First-principles data

We ran RPBE + dilute-defect thermodynamics on Al on Nb's site in Al3Nb (I4/mmm) (D022 structure) (remark: not checked against measurements) and found that its effective defect formation energy E_f,eff from the local Arrhenius slope of concentration at 300 °C, stoichiometric compound is 2.61 eV, its apparent activation energy of defect formation at 300 °C for a 0.2 at.% Al excess is 0.45 eV and its apparent activation energy of defect formation at 300 °C for a 0.2 at.% Nb excess is 4.23 eV.
When one Sn atom on free-standing monolayer 1H-WS2 with two neighbouring S vacancies in the upper face is calculated with rev-vdW-DF2 on r²SCAN+rVV10 geometries (remark: the same calculation in r2SCAN+rVV10 missed its lab check), the binding energy at the most stable site, relative to the free atom (positive = bound) is 3.03 eV, the saddle-point energy for passing through, measured from the free-atom limit is 2.57 eV, the ΔE at the most stable site, relative to an adatom on the defect-free sheet is -2.00 eV and the ΔETS for passing through the sheet (ref. adatom on pristine sheet) is 3.60 eV.
We ran r²SCAN+rVV10 on the band of the antisymmetric N-H stretch of NH2 bonded to Si (the lower in wavenumber of 2 such; 2 modes per cell) on amorphous Si3N4 with 4.3 NH2 and 4.3 NH per nm² (1.2 nm² cell) (remark: one small patch, and a learned potential made the glass) and found that its bond length averaged over the stretching bonds is 1.014 angstrom and its bond-projected interatomic force constant in Cartesian coordinates is 41.0 eV/Å².
Measurements on Re2C (P63/mmc) find a = 2.842, c = 9.858 Å (powder XRD). When Re2C (P63/mmc) is calculated with GGA-PBEsol, the a-axis length is 2.8346 angstrom and the length of lattice vector c is 9.8245 angstrom.
We ran HSE06 on r²SCAN geometries on a Ga atom (bonded to 4 O; 2.84 Å from the defect) at an O vacancy holding one H (charge +1; as H on metal; the missing O was bonded to 3 In and 1 Ga; nearest metals In at 2.0 Å, In at 2.2 Å, In at 2.3 Å, Ga at 2.8 Å and Zn at 3.2 Å) in amorphous oxide with a metal composition of In:Ga:Zn = 3:1:2 (remark: such values missed their lab check; a learned potential made the glass) and found that its C_Q(⁷¹Ga) is 28.4 MHz.
We ran binary-encounter-Bethe (BEB) theory on Hartree-Fock orbitals with an ωB97M-V threshold on gaseous Ni(CO)(N2) (name: carbonyl(dinitrogen)nickel) (remark: not checked against measurements; its ionization threshold is unsure; Hartree-Fock's electronic state may differ from DFT's) and found that its total cross section for ionization by electron impact at 8 eV is 0.0569 Å², its total cross section for ionization by electron impact at 10 eV is 0.231 Å², its total cross section for ionization by electron impact at 12 eV is 0.542 Å², its total cross section for ionization by electron impact at 15 eV is 1.08 Å², its total cross section for ionization by electron impact at 20 eV is 2.16 Å² and its total cross section for ionization by electron impact at 30 eV is 4.63 Å².
When Al(CH3CH(CH2)CH3)2* + Ti(CH3)Cl3* → Al(CH3CH(CH2)CH3)2Cl* + Ti(CH3)Cl2* on the Al-terminated γ-TiAl(110) surface is calculated with harmonic transition-state theory on RPBE//rev-vdW-DF2 (remark: only an estimate, as no saddle converged), the lg(kf/s⁻¹) at 200 °C, site-normalised, unit coverages is 7.1, the lg(kf/s⁻¹) at 300 °C, site-normalised, unit coverages is 8.2 and the lg(kf/s⁻¹) at 400 °C, site-normalised, unit coverages is 8.9.
When the surface reaction CH2_ads → CH_ads + H_ads on single-crystal Ru(10-15) is calculated with harmonic transition-state theory on rev-vdW-DF2 (remark: this method missed its lab check on barriers), the log₁₀ of the forward rate constant kf (s⁻¹) at 200 °C is 10.4, the log₁₀ of the forward rate constant kf (s⁻¹) at 300 °C is 10.8, the log₁₀ of the forward rate constant kf (s⁻¹) at 400 °C is 11.2 and the log10(k_rev/s⁻¹) at 300 °C, per site at unit coverages is 5.0.